Calculations on CsEuTe$_2$ [P6$_3$/mmc, no. 194] (+2.4% strain applied along the [0001] axis) with PET-OMat-S (machine-learned potential) yield a volume of 43.2 Å³/atom.

Calculations on FeHf$_3$Ir$_2$ [P4/mmm, no. 123] (ε$_{biax}$ = +1.2% in the (001) plane) with SOGGA yield a volume of 16.4 Å³/atom.

With r2SCAN, we obtain for Ag$_4$Mg$_8$Pd$_2$SiSn [C2/m, no. 12] a volume of 17.9 Å³/atom.

With TPSSh, we obtain for α-silver gallate [R-3m, no. 166] (ε$_{biax}$ = +1.5% in the (0001) plane) a volume of 12.4 Å³/atom. Experiment gives unstrained AgGaO2 (Pna21) a volume of 13.59 Å³/atom (293 K, diffraction).

With PET-MAD-S 1.6+D3(BJ) (machine-learned potential), we obtain for S$_8$TiZr$_3$ [R-3m, no. 166] (at 2 GPa) a volume of 21.2 Å³/atom.

With PBEsol, we obtain for dimanganese trisulfide (Mn$_2$S$_3$) [R-3c, no. 167] (at 3 GPa) a volume of 14.1 Å³/atom.

Calculations on Mn2AlB2 MAB phase [Cmmm] (+1.2% biaxial strain in the (100) plane) with optPBE-vdW yield a volume of 9.3 Å³/atom. Measurements on unstrained Mn2AlB2 (Cmmm) find a volume of 9.35 Å³/atom (diffraction).

With r2SCAN, we obtain for As2TeO6 [Aea2] a volume of 13.6 Å³/atom.

Calculations on CaSr$_4$Te$_5$ [R-3m, no. 166] with SevenNet-l3i5 (machine-learned potential) yield a volume of 36.9 Å³/atom.

With HSE06, we obtain for AsLiNi [F-43m, no. 216] a volume of 13.8 Å³/atom.

Calculations on IrTi [P4/mmm, no. 123] (-0.8% strain applied along the [110] axis) with SevenNet-0 (machine-learned potential) yield a volume of 15.1 Å³/atom. As measured, unstrained IrTi (P4/mmm) has a volume of 14.74 Å³/atom (diffraction).

With CHGNet 0.3.0 (machine-learned potential), we obtain for H4MnO2Cl2 [C2/m] (-1.5% uniaxial strain along [001]) (remark: not the ground state; doubtful: it relaxed to a cell whose proportions differ from the given one's by over 8%) a volume of 14.4 Å³/atom. Measurements on unstrained H4MnO2Cl2 (C2/m) find a volume of 13.22 Å³/atom (diffraction).

Calculations on AgCuAl2S4 [I-42m] (+1.5% biaxial strain in the (001) plane) with HSE06 yield a volume of 20.1 Å³/atom.

With SevenNet-0 (machine-learned potential), we obtain for AlCr$_7$ [I4/mmm, no. 139] a volume of 12.0 Å³/atom.

With PBEsol, we obtain for CrOs$_3$ [Pmmn, no. 59] a volume of 13.3 Å³/atom.

With r2SCAN, we obtain for Ti2BAs [Cmcm] a volume of 14.3 Å³/atom.

With r2SCAN, we obtain for Fe2PtAl3 [P4/mmm] (+2% uniaxial strain along [100]) a volume of 12.4 Å³/atom.

With HSE06, we obtain for Pd$_4$ScSr$_2$YZn$_4$ [C2/m, no. 12] a volume of 22.0 Å³/atom.

Calculations on CaInZn$_3$ [I4mm, no. 107] (ε$_{biax}$ = -1% in the (100) plane) with PBEsol yield a volume of 20.0 Å³/atom.

With r2SCAN, we obtain for Al$_2$GaO$_6$Sc [P-3m1, no. 164] (+3% strain applied along the [0001] axis) a volume of 10.1 Å³/atom.

Calculations on Ga$_2$LaMgNi$_2$ [P-3m1, no. 164] with PBEsol yield a volume of 17.5 Å³/atom.

With PET-OMat-S (machine-learned potential), we obtain for γ-MnS [P63mc] (at 1 GPa) (remark: not the ground state) a volume of 22.3 Å³/atom. In the lab, MnS (F-43m) at ambient pressure shows a volume of 21.95 Å³/atom (diffraction).

Calculations on CoNbO$_6$Pb$_2$ [Fm-3m, no. 225] with HSE06 yield a volume of 11.9 Å³/atom.

With HISS, we obtain for Mo$_3$Pt$_2$Rh [P3m1, no. 156] a volume of 15.0 Å³/atom.